formula; symmetry; system; functional; remark; result; lab value
tantalum niobium oxide (Ta3NbO10); Amm2; +1.5% uniaxial strain along [100]; CHGNet 0.3.0 (machine-learned potential); -; "strain-induced change in total energy 1.780 meV/atom; uniaxial stress (tension positive) 2.360 GPa"; -
cesium rubidium nickel fluoride (CsRb2NiF6); R-3; -; r²SCAN; -; maximum local spin moment 1.010 μB; -
GaAlN2; P3m1; +1% biaxial strain in the (0001) plane; GGA-PBE; -; "cell length a 3.205 Å; c-axis lattice parameter 10.23 Å; density 4.554 g cm⁻³; mean nearest-neighbor separation 1.932 Å; minimum first-shell coordination distance d_min of Al 1.911 Å; distance from aluminum to the furthest atom in its first coordination sphere 1.937 Å"; -
InGaS3; -; sheet; GGA-PBE; doubtful; CBM depth below vacuum 5.99 eV; -
Ge3N8Si3; P-6; +3% uniaxial strain along [0001], other dimensions held; PBE0@PBE; -; computed smallest valence-to-conduction band gap at the same k-point 5.214 eV; -
CsF6GeNa; F-43m; -; HSE06@PBE; -; computed smallest valence-to-conduction band gap at the same k-point 8.158 eV; -
GeSSe; -; sheet; r²SCAN; doubtful; CBM depth below vacuum 5.55 eV; -
AgCs2I6Sb double perovskite; -; -; PET-MAD-S 1.6+D3(BJ) (machine-learned potential); -; average volume per atom 42.1 A^3/atom; -
yttrium scandium indium nitride (YSc2In2N5); Imm2; -; GGA-PBEsol; -; computed smallest valence-to-conduction band gap at the same k-point 1.234 eV; -
HfSe2SnTe2; C2; -1.5% uniaxial strain along [100]; GLLB-SC; -; computed smallest valence-to-conduction band gap at the same k-point 1.093 eV; -
CoPt2Ni9; P4/mmm; -; EAM (force field); without LO-TO splitting; highest-frequency Γ mode without LO–TO splitting 305 cm-1; -
2H-AlAuO2; P63/mmc; +1% biaxial strain in the (0001) plane, other dimensions held; GLLB-SC; -; computed smallest valence-to-conduction band gap at the same k-point 2.868 eV; -
Mg3ZnO4; Pm-3m; +1.6% biaxial strain in the (001) plane, other dimensions held; LDA; -; "strain-induced change in total energy 5.826 meV/atom; avg. in-plane stress (+ = tension) 5.953 GPa"; -
lonsdaleite Si; -; +3.6% biaxial strain in the (0001) plane, other dimensions held; HSE06; -; computed bandgap 0.98 eV; unstrained Si (4-layer polytype, P63/mmc): band gap 1.2 eV (optical transmission)
bismuth chromium nickel oxide (BiCrNi2O6); Ama2; -; r²SCAN; -; maximum local spin moment 1.630 μB; -
TaNbCN; Pmm2; -; SCAN; -; "DOS within ~0.2 eV of E_F 0.528 states/eV per atom; average v_F 3.818 10⁵ m/s"; -
indium gallium aluminum oxide (InGaAl2O6); R3; -; HSE06@PBE; -; computed smallest valence-to-conduction band gap at the same k-point 5.072 eV; -
CCrNNb; P3m1; +3% biaxial strain in the (11-20) plane; r²SCAN; -; average volume per atom 10.1 A^3/atom; -
lithium yttrium silver phosphide (LiYAgP2); Pmmm; +2% uniaxial strain along [010]; r²SCAN; -; DOS within ~0.2 eV of E_F 0.311 states/eV per atom; -
Mo2GaC; P63/mmc; on the lattice of Nb2GaC; GGA-PBEsol; -; DOS within ~0.2 eV of E_F 0.637 states/eV per atom; -
sodium lanthanum yttrium oxide (Na2LaYO4); C2/m; -1% uniaxial strain along [100]; LDA (VWN); -; computed smallest valence-to-conduction band gap at the same k-point 4.037 eV; -
NaTaN2; R-3m; +4.5% biaxial strain in the (0001) plane; LDA; -; "strain-induced change in total energy 68.13 meV/atom; avg. in-plane stress (+ = tension) 19.59 GPa"; -
CGa2Mn6N; P4/mmm; -0.75% uniaxial strain along [001]; GGA-PBE; -; "DOS within ~0.2 eV of E_F 0.747 states/eV per atom; spin polarisation near the Fermi level -36.74 %; maximum local spin moment 1.324 μB; strain-induced change in total energy 0.750 meV/atom; uniaxial stress (tension positive) -3.163 GPa"; -
potassium bismuth ruthenium oxide (KBiRu2O6); Imm2; -1.5% uniaxial strain along [001]; GGA-PBEsol; -; magnetization M 0.29 Bohr magnetons per atom; -